Simulation summary

Formula  Space group  System  expt.  Theory  Remark  Result
ZnCrFeO4  Imma  -  -  DFT (r2SCAN)  -  largest spin moment on one atom 4.120 μB
rutile MnF2  P42/mnm  +1.2% biaxial strain in the (001) plane  unstrained MnF2 (rutile, P42/mnm): ordered moment 5 μB (for Mn)  PW91  not the ground state  largest spin moment on one atom 4.691 μB; energy relative to the unstrained cell 1.441 meV/atom; mean in-plane stress, positive in tension 1.389 GPa
LiCoF<sub>4</sub>  P2<sub>1</sub>/c, monoclinic  spins ferromagnetic  LiCoF4 (P21/c): ordered moment 3.62 μB (for Co, 2 K, neutron powder diffraction)  DFT (r2SCAN)  -  largest spin moment on one atom 3.084 μB
Sb<sub>2</sub>FeGaO<sub>6</sub>  R3, rhombohedral  -1% biaxial strain in the (0001) plane  -  DFT (PBE)  -  largest spin moment on one atom 4.113 μB